Computed values

We ran DFT-LDA on CuPt-ordered In0.5Ga0.5P (R3m, #160) (+2% (0001) biaxial strain) and found that its average volume per atom is 22.9 Å3/atom.
We ran r²SCAN on NiAs-type MoN (P6_3/mmc, #194) and found that its density of states within about 0.2 eV of the Fermi energy is 0.443 states/eV per atom and its avg. Fermi velocity vF is 7.304 10⁵ m/s.
When ordered Cu3Ta0.5Nb0.5Se4 (P-42m, #111) is calculated with GGA-PBEsol, the calculated direct gap Eg,dir is 1.643 eV.
Experimentally, TiBaO3 (P4mm) has a volume of 12.85 Å³/atom (diffraction). When tetragonal TiBaO3 (P4mm, #99) is calculated with SCAN, the average volume per atom is 13.1 Å3/atom.
When gaspéite (NiCO3) (+0.5% (0001) biaxial strain) is calculated with r²SCAN, the net spin moment is 0.00 μB/atom.
When Mg7ZnO8 (P2/m) (+1.5% biaxial strain in the (010) plane) is calculated with GGA-PBE, the εs is 13.4.
When Al5InN5P (P3m1, #156) is calculated with GGA-PBEsol, the density of states within about 0.4 eV of the Fermi energy is 0.055 states/eV per atom.
When half-Heusler BiNiGd is calculated with GGA-PBEsol, the incompressibility is 88 GPa.
When Hf2BiKO6 (P4/mmm, #123) is calculated with r²SCAN, the ΔEf is -2.90 eV atom⁻¹.
When NiCoSi4 (P4/mmm, #123) is calculated with GGA-PBEsol, the length of lattice vector a is 3.774 angstrom, the unit-cell edge length c is 5.324 angstrom, the crystal density is 5.035 g/cm³, the ⟨dNN⟩ is 2.301 angstrom, the minimum first-shell distance around Co is 2.297 angstrom and the distance from Co to its farthest first-shell neighbor is 2.297 angstrom.
When CdZn3S4 (P-43m) is calculated with PET-MAD-S 1.6 (machine-learned potential), the average volume per atom is 20.9 Å3/atom.
When ordered In0.5Ga0.5Se0.25Te0.75 (Fmm2, #42) (+1.2% (001) biaxial strain) is calculated with GGA-PBEsol, the E_strained − E_unstrained is 1.405 meV atom⁻¹ and the ⟨σ∥⟩ (tension positive) is 0.782 GPa.